Calculated properties

r2SCAN gives YHgNS (space group R-3m) a computed smallest direct gap of 0.309 eV.

r2SCAN predicts that AlBP2 (space group Pmn21) (+2.25% uniaxial strain along [100]) has a computed smallest direct gap of 0.849 eV.

r2SCAN gives Si3Ge5 (space group R3m) a computed smallest direct gap of 0.855 eV.

DSH gives MgZnGeSe4 (space group I-4) (keeping the ZnCdGeSe4 lattice) a computed smallest direct gap of 3.413 eV.

HISS predicts that ScIn3GaN5 (space group R3m) (-2.25% biaxial strain in the (0001) plane) has a computed smallest direct gap of 2.236 eV, an energy relative to the unstrained cell of 15.58 meV/atom and a mean in-plane stress, positive in tension of -8.057 GPa.

HLE17 predicts that MgGeN2 (space group R3m) (ε_[0001] = +0.5%, uniaxial) has a computed smallest direct gap of 0.504 eV. When MgGeN2 (Pna21) is measured, the band gap is 4.28 eV (film, optical transmittance).

HSE06 predicts that Zn5Se3STe (space group Cm) has a computed smallest direct gap of 1.998 eV.

HSE06 predicts that ScInN2 (space group P4mm) has a computed smallest direct gap of 1.693 eV.

HISS predicts that In4AlPSb4 (space group I-4m2) has a computed smallest direct gap of 0.899 eV.

r2SCAN+rVV10 predicts that SrTa2O6 (space group C2/m) (keeping the CaTa2O6 lattice) has a computed smallest direct gap of 4.613 eV. In experiments on unstrained SrTa2O6 (orthorhombic, Pnma), the band gap is 4.4 eV.

HSE06 gives Al3GaO6 (space group Pc) (-2% uniaxial strain along [010]) a computed smallest direct gap of 6.407 eV. In the lab, Al3GaO6 (alloy, R-3c) shows a band gap of 7.88 eV (film, XPS energy-loss onset).

HSE06 predicts that Ca4PbTe5 (space group I4/mmm) has a computed smallest direct gap of 1.720 eV.

B1WC gives LaPdSb (space group F-43m) a computed smallest direct gap of 1.613 eV.

HSE06 predicts that CuAgB2S2Se2 (space group C2) ((010)-plane biaxial strain: +1.6%) has a computed smallest direct gap of 2.768 eV.

r2SCAN gives B3PAsSb (space group P3m1) (at 2 GPa) a computed smallest direct gap of 1.764 eV.

HSE06 predicts that Cs5AgBr4 (space group I4/mmm) has a computed smallest direct gap of 1.979 eV.